Computed values

Calculations on tetragonal Pb₂Mg₂SSe₃ in P4mm with SevenNet-l3i5 (machine-learned potential) yield a volume per atom of 25.2 Å3/atom. With PET-OMat-S (machine-learned potential), we obtain for orthorhombic SnPtS₄ in Imma a volume per atom of 23.0 Å3/atom. With DFT-r2SCAN, we obtain for Sr3Sb2O8 in R-3m (-2% biaxial strain in the (0001) plane) a volume per atom of 15.4 Å3/atom. Experiment gives FeOCl (Pmmn) a volume of 16.47 Å³/atom (diffraction). With LDA+U, we obtain for monoclinic ferric oxychloride (FeOCl) in P2/c a volume per atom of 15.4 Å3/atom.